Calculated properties

MACE-MPA-0 (machine-learned potential) gives trigonal Si5C (P3m1) (under 2 GPa pressure) (remark: without LO-TO splitting) an ω_max(Γ) of 652 cm^-1. HISS predicts that orthorhombic MgBaS2 (Pnma) has a calculated energy gap of 3.76 eV. r2SCAN gives orthorhombic LuO3 (Cmcm) ((001) in-plane biaxial strain of +1%) a volume per atom of 11.4 Å^3/atom. HSE06 predicts that trigonal SrAl2SiSn (P3m1) has a volume per atom of 25.2 Å^3/atom. LDA predicts that triclinic ordered BeGeP0.5As0.5Bi (P1) (remark: doubtful: it includes the strain energy of another functional's geometry) has an enthalpy of mixing ΔH_mix from the C2 end members Be2Ge2PAs3 and Be2Ge2PBi3 of 7.738 meV atom⁻¹. r2SCAN gives orthorhombic ZnMoV2 (Immm) a volume per atom of 13.9 Å^3/atom. HISS predicts that Hg3ZnSeTe3 (Pmm2) (+1.6% biaxial strain in the (001) plane) has a volume per atom of 31.8 Å^3/atom. LDA predicts that tetragonal Cu3Pd (I4/mmm) has a volume per atom of 11.9 Å^3/atom. In experiments on Cu3Pd (P4/mmm), the volume is 12.50 Å³/atom (diffraction). TM gives monoclinic Sb4O2S2TeSe (Cm) (ε = +2% along [010], all other strain components zero) a calculated energy gap of 0.89 eV. r²SCAN+D3(BJ) predicts that Y5C (R-3m) (on the lattice of La5C) has a lowest optical phonon frequency at Γ (imaginary shown as negative) of 21.58 cm^-1. HSE06 predicts that tetragonal PdMoNb2 (P4/mmm) has a calculated energy gap of 0.00 eV. HSE06 predicts that Cu3AsS4 (P-43m) (+0.8% biaxial strain in the (001) plane) has a volume per atom of 18.5 Å^3/atom. In experiments on unstrained Cu3AsS4 (Pmn21), the volume is 18.46 Å³/atom (diffraction). r2SCAN predicts that orthorhombic PdP2O6 (Pmna) (under uniaxial strain of -1.5% in the [100] direction) has a lowest optical phonon frequency at Γ (imaginary shown as negative) of 34.36 cm^-1. mBJ gives orthorhombic Cd3BeS2Te2 (Fmm2) an electron band mass of 0.23 m_0. r²SCAN+D3(BJ)-ATM predicts that LaYIn2O6 (Pmn21) has a mean electronic dielectric constant ε_∞ of 4.357 and a static refractive index n(0) averaged over directions of 2.087. LDA gives monoclinic ordered Pb2CdSe1.5S1.5 (C2) (remark: doubtful: the gap is so narrow that the bands may be inverted) a harmonic mean of the directional hole effective masses of 0.231 m_0. PBEsol gives tetragonal PtBa2Se (P4/mmm) (remark: doubtful: two programs disagree under PBEsol) an electron band mass of 0.28 m_0. r2SCAN predicts that tetragonal ZnRbCsTe (I-4m2) has a lattice parameter a of 6.229 Å, a density ρ of 3.996 g/cm^3, a mean nearest-neighbour (NN) spacing of 3.815 Å and an average bond length from Zn to its 8 closest atoms of 3.815 Å. r²SCAN+D3(BJ) predicts that tetragonal ordered In0.5Ga0.5BN2 (I-42m) has an E_form of -0.36 eV per atom. PBEsol predicts that cubic ordered Si0.25Ge0.75C (P-43m) has a volume per atom of 11.5 Å^3/atom. HSE06 gives orthorhombic Ag3AsS4 (Pmn21) a calculated energy gap of 1.65 eV. r2SCAN gives orthorhombic AuKRbAs (Ama2) (remark: without LO-TO splitting) an ω_max(Γ) of 207 cm^-1. PET-MAD-S 1.6 (machine-learned potential) gives tetragonal AlBaSiF (P4/nmm) a lowest optical phonon frequency at Γ (imaginary shown as negative) of 87.08 cm^-1. PBEsol predicts that rhombohedral ordered PbCdS1.5Se0.5 (R-3m) (+2.4% [1-100]/[0001] shear strain) has a lowest optical phonon frequency at Γ (imaginary shown as negative) of 45.74 cm^-1. r2SCAN gives rhombohedral ordered Mg0.5Zn0.5O (R3m) (under uniaxial strain of -4.5% in the [11-20] direction) a lattice parameter a of 3.247 Å, a c of 15.84 Å, a density ρ of 4.348 g/cm^3, a mean nearest-neighbour (NN) spacing of 1.957 Å, a shortest Zn nearest-neighbour distance of 1.969 Å and a longest center-to-vertex distance in the Zn coordination polyhedron of 1.978 Å. HSE12s predicts that A7 Sb (ε_biax = +3% in the (10-10) plane, all other strains zero) (remark: without LO-TO splitting) has an ω_max(Γ) of 167 cm^-1. Experimentally, Sb (R-3m) has a highest zone-centre phonon of 150 cm⁻¹ (at room temperature, by Raman spectroscopy, on crystalline antimony of 99.999% purity). r2SCAN gives tetragonal AlNb2 (I4/mmm) (remark: without LO-TO splitting) an ω_max(Γ) of 306 cm^-1. HISS gives orthorhombic TaP (Pnma) (remark: without LO-TO splitting) an ω_max(Γ) of 416 cm^-1. In the lab, TaP (I41md) shows a highest zone-centre phonon of 411 cm⁻¹ (single crystal, Raman at room temperature). DSH predicts that O1-NiO2 (P-3m1) (under uniaxial strain of +1.5% in the [1-100] direction) has a calculated smallest valence-to-conduction band gap at the same k-point of 2.709 eV. HSE06 gives rhombohedral NiPdSi4 (R-3m) a calculated energy gap of 0.00 eV. OFR2 gives orthorhombic La2CaBaO5 (Immm) a volume per atom of 16.9 Å^3/atom. PBEsol gives marcasite FeS2 (Pnnm) (+0.75% biaxial strain in the (001) plane) an E_strain of 1.600 meV atom⁻¹ and a mean in-plane normal stress in the tension-positive convention of 2.769 GPa.